C3H9BF3P (P21/m): theory against experiment

Volume. Calculations give 8.94 Å³/atom with r2SCAN+rVV10. Experiment gives 9.65 Å³/atom (100 K, diffraction).